DFT results

SevenNet-0 (machine-learned potential) gives SrPbRu2O6 (P4/mmm) a formation enthalpy of -1.35 eV/atom.

PBE predicts that hexagonal Nb3Te4 (No. 176) has a formation enthalpy of -0.48 eV/atom.

MACE-MPA-0 (machine-learned potential) gives orthorhombic CoMnPdPt (No. 25) (remark: not the ground state) a formation enthalpy of -0.16 eV/atom.

PBEsol gives tetragonal silicon dioxide (No. 141) a formation enthalpy of -2.72 eV/atom. Experiment gives SiO2 (P3221) a formation enthalpy of -910.6 kJ/mol, or -3.146 eV/atom (298.15 K, CODATA key value).

PBE predicts that monoclinic O8TaTi3 (No. 10) has a formation enthalpy of -2.97 eV/atom.

PET-OMat-S (machine-learned potential) gives trigonal AlAs4GaN3P3 (No. 156) (remark: doubtful: it relaxed to a cell whose proportions differ from the given one's by over 8%) a formation enthalpy of 0.19 eV/atom.

PBEsol gives orthorhombic HfSi3Ti2V2 (No. 47) a formation enthalpy of -0.44 eV/atom.

SevenNet-0 (machine-learned potential) gives Li3AgO3 (P42/mnm) a formation enthalpy of -1.31 eV/atom.